First-principles data

Cr2OSe (space group R-3m) / DFT (PBEsol) (remark: not the ground state) / net spin moment 1.9 μB per atom
marcasite-type RuP2 (space group Pnnm, no. 58) / LAK / calculated Eg (direct) 1.206 eV
CrTiCN (space group Cm, no. 8), +2.4% (001) biaxial strain / SCAN / D(E) averaged from about 0.4 eV below to about 0.4 eV above EF 0.123 states/eV per atom / highest spin moment of any atom 2.366 Bohr magnetons
LiAsSe2 (space group C2/m, no. 12) / HSE06@PBE / calculated Eg 0.7 eV [lab value: LiAsSe2 (Cc): optical gap 1.06 eV (at an unstated temperature)]
CaMgCd2Cl8 (space group P2/m, no. 10), shear strain of +2.25% between the [010] and [100] directions / optB88-vdW / strain energy Es 0.654 meV per atom / shear stress σs 0.375 GPa
Er2Si2O7 (space group C2/m) / CHGNet 0.3.0 (machine-learned potential) / bulk modulus B 136 GPa
CdCuSb (space group F-43m, no. 216) / PET-OMat-S (machine-learned potential) / atomic volume 22 Å³/atom
NaAuCo2O3 (space group P212121, no. 19) / PBE+U / highest spin moment of any atom 2.630 Bohr magnetons
ZrSnS3Se (space group P3m1, no. 156), -0.75% (0001) biaxial strain / r2SCAN+D3(BJ) / directionally averaged hole effective mass (harmonic mean) 0.334 m_e / strain energy Es 1.365 meV per atom / average of the two in-plane principal stresses (tension taken as positive) -1.197 GPa
PbCaZrNbO6 (space group F-43m, no. 216) / SevenNet-l3i5 (machine-learned potential) / E_form -2.5 eV atom⁻¹
InAlSb2 (space group P-4m2, no. 115), -1.5% (001) biaxial strain / HSE06@PBE / calculated Eg (direct) 0.924 eV
CsCl-type InTe / DFT-LDA (remark: doubtful) / D(E) averaged from about 0.2 eV below to about 0.2 eV above EF 0.558 states/eV per atom / energy difference ΔE with respect to the I4/mcm phase 160.0 meV per atom
Ti2CrPt (space group Fm-3m, no. 225) / r2SCAN meta-GGA (remark: doubtful) / D(E) averaged from about 0.2 eV below to about 0.2 eV above EF 0.227 states/eV per atom
Tl5Cl9 (space group R-3c, no. 167), external pressure of 6 GPa / HSE06@PBE / calculated Eg 2.5 eV
Co4HfZrSi4 (space group C2/m, no. 12) / MACE-MPA-0 (machine-learned potential) / Hill-averaged shear modulus GH 101.1 GPa / Hill-averaged Young's modulus 257.4 GPa / ν_VRH 0.273 / polycrystalline longitudinal sound velocity 6.533 km s⁻¹ / shear sound speed (polycrystalline) 3.652 km s⁻¹ / θD from the mean sound velocity 507.9 K
In3GaTe4, isolated sheet, both in-plane lattice constants changed by -3% / DFT (PBE) (remark: doubtful) / ionization potential (IP) 5.3 eV